First-principles data

- monoclinic silver metatitanate [C2/c]: r2SCAN+rVV10 enthalpy of formation -1.76 eV per atom
- tetragonal EuMnSbF [P4/nmm]: r2SCAN shear elastic modulus 30 GPa, Young's modulus (Y) 76 GPa
- cubic Sr3Ni4In4(110) surface [I-43m], nonmagnetic calculation: PBEsol specific surface energy 0.88 J/m^2
- half-Heusler ErNiBi, temperature: 300: Boltzmann equation in the hybrid HSE06 average lattice thermal conductivity at 300 K from the Boltzmann transport equation (HSE06) 11.74 W/(m K), lowest principal lattice thermal conductivity (LTC) at 300 K from an HSE06 phonon BTE calculation 11.74 W/(m K), lattice thermal conductivity anisotropy ratio κ_max/κ_min at 300 K (BTE, HSE06) 1.00, average phonon linewidth-to-frequency ratio at 300 K from the Boltzmann transport equation with HSE06 0.72 %, off-diagonal share of the lattice thermal conductivity at 300 K in an HSE06 BTE calculation 0.51 %
- RbCu2TaTe4 [Ama2]: r2SCAN enthalpy of formation -0.56 eV per atom
- cubic dimagnesium silicide [Fm-3m], start: r²SCAN: G0W0 from r2SCAN lowest direct Eg^QP (G0W0 from r2SCAN) 2.67 eV, direct QP gap minus fundamental QP gap (G_0W_0 from r2SCAN) 1.90 eV; vs experiment: smallest direct gap 2.17 eV (roughly, at 77 K, by reflectivity)
- orthorhombic MgSiN2 [Pna21]: G0W0 from r2SCAN computed minimum direct G0W0 band gap without excitonic effects 6.77 eV
- ilmenite-type cobalt metatitanate: r2SCAN shear elastic modulus 75 GPa, Young's modulus (Y) 201 GPa